1. Al2 Mg1 S4 in Fd-3m, cubic: SevenNet-0 (machine-learned potential) shear modulus (Hill average) 32.25 GPa, Young's modulus (Hill average) 85.08 GPa, elastic constant C11 102.2 GPa, elastic constant C12 66.39 GPa, elastic constant C44 47.77 GPa
2. Si in R-3m, rhombohedral, at 10 GPa: PET-MAD-S 1.6 (machine-learned potential) enthalpy relative to the Pm-3m structure -2.35 meV/atom
3. N2 Ru1 Zr1 in R-3m, rhombohedral: PW91 volume 11 Å³/atom
4. As1 Ga1, biaxially strained by -1.5% in the (001) plane: PBEsol energy relative to the unstrained cell 4.075 meV/atom, mean in-plane stress, positive in tension -1.825 GPa
5. NaCl-type YAs: PBE volume 25 Å³/atom; vs expt.: volume 24.21 Å³/atom (diffraction)
6. Al4 As2 Ga1 P3 in Imm2, orthorhombic, (001) biaxial strain, ε∥ = +3%, ε⊥ = 0: GFN1-xTB (tight binding) energy relative to the unstrained cell 16.83 meV/atom, mean in-plane stress, positive in tension 3.855 GPa
7. Co2 Mo1 Ta4 W1 in P4/mmm, tetragonal, biaxially strained by +2.25% in the (110) plane: PBE lattice constant a 4.481 Å, lattice constant c 6.468 Å, density 14.35 g/cm³, mean distance to the nearest neighbour 2.762 Å, shortest distance from Mo to its first shell of neighbours 2.761 Å, longest distance from Mo to its first shell of neighbours 2.761 Å
8. δ′-LiAl3 in Pm-3m, cubic, +1.5% strain applied along the [111] axis: r2SCAN lowest optical phonon at the zone centre (negative if imaginary) 219.5 cm⁻¹
9. Se1 Ti1 in P6_3/mmc, hexagonal: PBEsol density of states within about 0.2 eV of the Fermi level 0.570 states/eV per atom
10. PbSnTe2 in R-3m: B3PW91 calculated band gap 0.9 eV
11. Ge2 Pb1 Si1 in R3m, rhombohedral, in the SnSiGe2 lattice: PBEsol mean distance to the nearest neighbour 2.447 Å, mean distance from the Pb site to its 4 nearest neighbours 2.622 Å
12. Pb2SSe in P4/mmm: SevenNet-l3i5 (machine-learned potential) energy of formation -0.5 eV/atom
13. ordered Ge1.5Si1.5N4 in Imm2, orthorhombic, (001) biaxial strain, ε∥ = +3%, ε⊥ = 0: PBE0@PBE calculated smallest direct gap 3.863 eV
14. V3GeS4O in P-6m2: SCAN net moment 1.0 μB/atom
15. Co1 F11 Li1 Ti2 in C2/m, monoclinic: PBE+U calculated gap between filled and empty bands at the mesh's k-points, which can be wider than the band gap (0 if under 0.1 eV) 2.35 eV
16. In3GaSe3S in P3m1, at 4 GPa: r2SCAN+rVV10 calculated smallest direct gap 1.082 eV
17. Ca2 O6 Sc1 V1 in I4/m, tetragonal, (001) biaxial strain, ε∥ = +2%, ε⊥ = 0: PBE (remark: doubtful) hole mass (harmonic mean over directions) 2.302 m_e
18. ordered Hf0.5Zr0.5O2 in P-4m2, tetragonal, biaxially strained by +2.4% in the (001) plane: LDA lattice constant a 3.632 Å, lattice constant c 5.058 Å, density 8.303 g/cm³, mean distance to the nearest neighbour 2.083 Å, shortest distance from Hf to its first shell of neighbours 2.080 Å, longest distance from Hf to its first shell of neighbours 2.357 Å
19. Na1 S1 Se1 Ta1 in P-6m2, hexagonal: LDA mean electron mass 0.45 m_e
20. As1 In3 P1 Sb1 in Imm2, orthorhombic, biaxially strained by -0.75% in the (100) plane: RPBE+D3 calculated band gap 0.0 eV
21. Cu2GaScSe4 in I-4: r2SCAN (remark: doubtful: it includes the strain energy of another functional's geometry) energy of formation -0.8 eV/atom
22. theta-TaN in P-6m2, hexagonal, +2.4% strain along the [1-100] axis, no transverse cell relaxation: PBEsol calculated band gap 0.0 eV; vs expt.: unstrained TaN (ε, hexagonal B35): band gap 0 eV (a metal, no gap)
23. N1 Nb1 O5 in P4/nmm, tetragonal: PBEsol lowest optical phonon at the zone centre (negative if imaginary) -94.39 cm⁻¹, mean electronic relative permittivity 5.643, long-wavelength refractive index (mean over directions) 2.376, birefringence (extraordinary less ordinary index) 0.150
24. AuCl in I4/mmm: LDA calculated band gap 0.0 eV